Computed values

Q: What does MACE-MPA-0 (machine-learned potential) give for rhombohedral NaLiTa₂O₆ (sodium lithium tantalum oxide) (space group #146)?
A: The lowest ω_opt(Γ) (< 0 if imaginary) is 99.41 cm^-1.

Q: What does HSEsol give for trigonal CdZnO₂ (cadmium zinc oxide) (space group #156)?
A: The calculated lowest direct band-gap energy E_dir is 1.374 eV.

Task: estimate the PET-OMat-S (machine-learned potential) result for trigonal Pt₂Ni₃Ge₂Si₃ (space group #156).
Answer: incompressibility 113 GPa

Q: What does PBE+D3(BJ) give for monoclinic WTaS₄ (tungsten tantalum sulfide) (space group #10)?
A: The average Ta-site bond length (8 nearest neighbors) is 2.653 Å.

Task: estimate the GGA-PBEsol result for monoclinic CoPt₃GeSi₃ (space group #6).
Answer: a-axis lattice constant 5.403 Å, b-axis length 3.547 Å, c-axis length 5.976 Å, density 11.61 g cm⁻³, average distance from each atom to its closest neighbor 2.362 Å and interaxial angle β in the conventional cell 90.09 °

Task: estimate the GGA-PBEsol result for CaF2-type CoSi₂.
Answer: C44 93.59 GPa
Experiment gives it a C44 of 84 GPa (single crystal, 298 K, ultrasonic).

Q: What does GFN1-xTB (tight binding) give for trigonal SnSiGe₂ (space group #156) (remark: without LO-TO splitting)?
A: The top zone-centre optical mode is 378 cm^-1.

Q: What does PBE+D3(BJ) give for ZrSSe (space group P21/m)?
A: The cell volume per atom is 23.2 A^3/atom.

Q: What does GGA-PBE give for tetragonal BaSrHf₂O₆ (barium strontium hafnium oxide) (space group #123) (+2% biaxial strain in the (001) plane)?
A: The cell volume per atom is 14.9 A^3/atom.

Task: estimate the PET-OMat-S (machine-learned potential) result for cubic CsPbBr₃ (space group #221).
Answer: cell volume per atom 43.3 A^3/atom
When it is measured, the volume is 40.45 Å³/atom (diffraction).

Task: estimate the SevenNet-l3i5 (machine-learned potential) result for CoNiGeSi (space group Pmm2) (-1.5% uniaxial strain along [100]).
Answer: cell volume per atom 12.3 A^3/atom

Q: What does GGA-PBEsol give for YHg (space group Pm-3m) (on the lattice of YZn)?
A: The near-Fermi-level density of states (DOS, window half-width ≈ 0.2 eV) is 1.107 states/eV per atom, the mean magnitude of the group velocity on the Fermi surface is 3.553 10⁵ m/s, the G_Hill is 32.80 GPa, the E_VRH is 90.40 GPa, the C11 is 142.7 GPa and the C12 is 113.6 GPa.

Task: estimate the PET-MAD-S 1.6 (machine-learned potential) result for rutile SnO₂ (+2% biaxial strain in the (001) plane) (remark: without LO-TO splitting).
Answer: top zone-centre optical mode 725 cm^-1
As measured, unstrained SnO2 (P42/mnm) has a highest zone-centre phonon of 781 cm⁻¹ (Raman).

Q: What does WC give for Ti3Ag (space group Pm-3n) (remark: doubtful: the average over energy may be far from the value at the Fermi level itself, and can even change the other way)?
A: The near-Fermi-level density of states (DOS, window half-width ≈ 0.2 eV) is 1.222 states/eV per atom.

Task: estimate the PBE+D3(BJ) result for PtNiTe2 (space group R3m) (-0.5% biaxial strain in the (0001) plane).
Answer: near-Fermi-level density of states (DOS, window half-width ≈ 0.2 eV) 0.511 states/eV per atom, mean magnitude of the group velocity on the Fermi surface 7.110 10⁵ m/s, E_strain 0.414 meV/atom and average in-plane stress (tensile positive) -0.703 GPa

Q: What does GGA-PBEsol give for orthorhombic intermetallic Ti₂W₅ (space group #69) (+2% uniaxial strain along [100])?
A: The cell volume per atom is 15.8 A^3/atom.

Task: estimate the revPBE+D3(BJ) result for monoclinic Sn₃GeSi₂N₈ (space group #6) (+1.5% biaxial strain in the (100) plane) (remark: doubtful).
Answer: reciprocal of the direction-averaged inverse hole effective mass 1.617 m₀

Q: What does GGA-PBE give for tetragonal intermetallic Fe₈Co₇Ni (space group #123) (at 6 GPa) (remark: doubtful)?
A: The near-Fermi-level density of states (DOS, window half-width ≈ 0.4 eV) is 0.820 states/eV per atom and the electron spin polarization in an energy window around E_F is -59.72 %.

Task: estimate the r²SCAN result for hexagonal intermetallic SrIn₂ (space group #191).
Answer: C33 18.92 GPa, C44 26.42 GPa, Poisson's ratio (Voigt–Reuss–Hill average) 0.231, speed of sound (longitudinal, polycrystalline) 3.017 km s⁻¹, transverse acoustic velocity v_T in polycrystalline form 1.784 km s⁻¹ and Debye temperature Θ_D from the average sound velocity 187.2 K

Q: What does GGA-PBEsol give for trigonal intermetallic Li₃LaBi₂ (space group #164) (+1% biaxial strain in the (0001) plane) (remark: without LO-TO splitting)?
A: The top zone-centre optical mode is 347 cm^-1.

Task: estimate the GGA-PBEsol result for trigonal InScN₂ (indium scandium nitride) (space group #156) (remark: doubtful).
Answer: reciprocal of the direction-averaged inverse hole effective mass 0.607 m₀

Q: What does TPSS give for 4H-SiC (started as P63mc (form 1)) (remark: doubtful: it includes the strain energy of another functional's geometry)?
A: The ΔE relative to P3m1 is -588.9 meV/atom.

Q: What does RPBE give for CuPt-type InGaAs₂ (remark: doubtful: it includes the strain energy of another functional's geometry)?
A: The ΔE relative to P3m1 is -10.39 meV/atom.

Task: estimate the GFN1-xTB (tight binding) result for rock salt VC (+1% biaxial strain in the (001) plane).
Answer: lowest ω_opt(Γ) (< 0 if imaginary) 399.4 cm^-1

Q: What does PET-OMat-S (machine-learned potential) give for cubic SrSnO3 (space group Pm-3m) (at 5 GPa)?
A: The lowest ω_opt(Γ) (< 0 if imaginary) is 76.09 cm^-1.

Task: estimate the GGA-PBE result for orthorhombic Ta₂O₅ (tantalum oxide) (space group #25) (-3% biaxial strain in the (001) plane, other dimensions held).
Answer: reciprocal of the direction-averaged inverse hole effective mass 1.962 m₀, E_strain 34.28 meV/atom and average in-plane stress (tensile positive) -14.63 GPa

Q: What does GGA-PBE give for tetragonal Cd₃Cu₃P₄ (cadmium copper phosphide) (space group #111) (at 4 GPa) (remark: doubtful)?
A: The near-Fermi-level density of states (DOS, window half-width ≈ 0.2 eV) is 0.496 states/eV per atom.

Task: estimate the rSCAN result for rhombohedral MgZnO₂ (magnesium zinc oxide) (space group #166) (remark: doubtful: it includes the strain energy of another functional's geometry).
Answer: ΔE relative to P6̄m2 -10.10 meV/atom

Task: estimate the GGA-PBE result for tetragonal intermetallic Er₄Co₃Ga₁₆ (space group #123).
Answer: heat of formation -0.50 eV per atom

Q: What does GGA-PBEsol give for BaCaTi2O6 (space group P4/mmm) (on the lattice of SrCaTi2O6)?
A: The average distance from each atom to its closest neighbor is 2.075 Å and the average Ba-site bond length (12 nearest neighbors) is 2.787 Å.

Task: estimate the WC result for a 2D form of BiSbI₆ (+1.6% biaxial strain in its plane).
Answer: CBM depth below vacuum 3.97 eV

Task: estimate the HSE06+D3(BJ) result for rhombohedral LaAlO3 (space group R-3c) (+3% uniaxial strain along [0001], other dimensions held).
Answer: calculated electronic band gap 5.47 eV
When unstrained LaAlO3 (rhombohedral perovskite, R-3c) is measured, the band gap is 5.5 eV (single crystal, 300 K, VUV optical absorption).